Calculated properties

RaBaZnN2 (P4/mmm) / hybrid DFT (HSE06) / computed smallest direct gap: 1.10 eV / computed Eg (with SOC): 0.84 eV
BiTaO4 (P2/c) / DFT (r2SCAN) / volume per atom: 13.3 Å³ per atom; vs expt.: BiTaO4 (Pnna): volume = 13.72 Å³/atom (diffraction)